Computed values

According to HSE06, triclinic C10H12ClNO2 [P-1] has a calculated least direct gap of 4.15 eV and a calculated band gap with spin-orbit coupling of 4.15 eV.
According to HSE06, trigonal RbCr(SeO4)2 [P-3] has a calculated least direct gap of 4.88 eV.
According to r2SCAN, tetragonal Li4NpS5 [I4/m] has a calculated least direct gap of 1.06 eV and a calculated band gap with spin-orbit coupling of 0.76 eV.
According to r2SCAN, monoclinic K3Cd2PuO6 [C2/m] has a calculated least direct gap of 1.30 eV and a calculated band gap with spin-orbit coupling of 1.27 eV.
According to HSE06, monoclinic SrZr(AsO4)2 [C2/m] has a calculated least direct gap of 5.41 eV and a calculated band gap with spin-orbit coupling of 5.41 eV.
At the HSE06 level, monoclinic Li4GdSbO6 [C2] shows a calculated least direct gap of 5.02 eV and a calculated band gap with spin-orbit coupling of 4.88 eV.
At the HSE06 level, monoclinic RbCeBr5 [C2/c] shows a calculated least direct gap of 2.32 eV, a calculated band gap with spin-orbit coupling of 2.14 eV and a calculated least direct gap with spin-orbit coupling of 2.16 eV.
At the HSE06 level, antifluorite lithium selenide shows a calculated least direct gap of 4.39 eV, a calculated band gap with spin-orbit coupling of 3.68 eV and a calculated least direct gap with spin-orbit coupling of 4.25 eV.
According to HSE06, trigonal KLuCr2O8 [P-3m1] has a calculated least direct gap of 3.97 eV and a calculated band gap with spin-orbit coupling of 3.95 eV.
At the HSE06 level, triclinic C20H36N6NiS2 [P-1] shows a calculated least direct gap of 3.73 eV and a calculated band gap with spin-orbit coupling of 3.72 eV.
According to HSE06, rhombohedral Sm6IrO12 [R-3] (remark: 4f levels left out) has a calculated least direct gap of 2.15 eV.
According to HSE06, trigonal NaZnMoF6 [P-31c] has a calculated least direct gap of 4.23 eV.
According to HSE06, trigonal CsNaTeCl6 [P312] has a calculated least direct gap of 3.99 eV, a calculated band gap with spin-orbit coupling of 3.55 eV and a calculated least direct gap with spin-orbit coupling of 3.61 eV.
At the HSE06 level, rhombohedral KTmSe2 [R-3m] (remark: 4f levels left out) shows a calculated least direct gap of 3.75 eV.
At the HSE06 level, monoclinic ordered Na1.5Li0.5NpN3 [C2/m] shows a calculated least direct gap of 2.22 eV, a calculated band gap with spin-orbit coupling of 1.66 eV and a calculated least direct gap with spin-orbit coupling of 1.73 eV.
At the HSE06 level, ZrTiS4 [P-3m1] shows a calculated least direct gap of 1.28 eV and a calculated band gap with spin-orbit coupling of 1.09 eV.
At the HSE06 level, monoclinic ZrVSi2O7 [C2] shows a calculated least direct gap of 3.09 eV.
According to HSE06, Cs2CeCl8 [C2/m] has a calculated least direct gap of 3.19 eV and a calculated band gap with spin-orbit coupling of 3.10 eV.
According to HSE06, orthorhombic CuScSnSeS2 [Cmcm] has a calculated least direct gap of 1.93 eV, a calculated band gap with spin-orbit coupling of 1.25 eV and a calculated least direct gap with spin-orbit coupling of 1.90 eV.
At the HSE06 level, monoclinic Na2Ba3Cr4F20 [P2_1/c] shows a calculated least direct gap of 5.48 eV.
At the r2SCAN+rVV10 level, alumohydrocalcite (CaAl2(CO3)2(OH)4·4H2O) shows a calculated least direct gap of 5.89 eV.
At the HSE06 level, Rb2Ni3S4 [P63/mmc] shows a calculated least direct gap of 2.57 eV and a calculated band gap with spin-orbit coupling of 2.29 eV.
At the HSE06 level, CsCuScS3 [Cmcm] shows a calculated least direct gap of 0.74 eV.
At the HSE06 level, tetragonal La2MoO6 [I-42m] shows a calculated least direct gap of 5.15 eV and a calculated band gap with spin-orbit coupling of 5.01 eV. Experiment gives it a band gap of 3.65 eV (powder, absorption edge from reflection spectrum).
At the HSE06 level, CuIn2GeO6 [P1] shows a calculated least direct gap of 3.10 eV.
At the HSE06 level, triclinic C8H5Mn2NO8 [P-1] shows a calculated least direct gap of 2.29 eV.
At the HSE06 level, orthorhombic Ba3WO5Cl2 [Cmcm] shows a calculated least direct gap of 5.14 eV, a calculated band gap with spin-orbit coupling of 5.12 eV and a calculated least direct gap with spin-orbit coupling of 5.12 eV.
At the HSE06 level, monoclinic CuNpCl6 [C2/m] shows a calculated least direct gap of 2.53 eV.
According to HSE06, triclinic U2I6Br [P1] has a calculated least direct gap of 0.74 eV.
At the r2SCAN+U level, tetragonal Li2NiSnO4 [I-4m2] shows a calculated least direct gap of 2.95 eV and a calculated band gap with spin-orbit coupling of 2.65 eV.
At the HSE06 level, monoclinic Li2FeCr(PO4)2 [P2_1/m] shows a calculated least direct gap of 3.57 eV.
At the r2SCAN+rVV10 level, monoclinic Hf(H2PO4)(PO4)·2H2O [P2_1] shows a calculated least direct gap of 6.06 eV and a calculated band gap with spin-orbit coupling of 5.95 eV.